First-principles data

Calculations on rhombohedral NbB$_{3}$ (space group #166) with DFT (PBEsol) yield a V/N of 9.8 A^3/atom.
With DFT (PBEsol), we obtain for orthorhombic Ge$_{3}$Pb$_{2}$C$_{3}$ (space group #42) a V/N of 17.3 A^3/atom.
Calculations on wurtzite MgTe with PET-OMat-S+D3(BJ) (machine-learned potential) yield a V/N of 33.0 A^3/atom. Experiment gives MgTe (P63mc) a volume of 32.42 Å³/atom (diffraction).
Calculations on tetragonal Ti$_{2}$ZrNi$_{4}$Sb$_{4}$ (space group #121) with DFT (PBEsol) yield a V/N of 18.5 A^3/atom.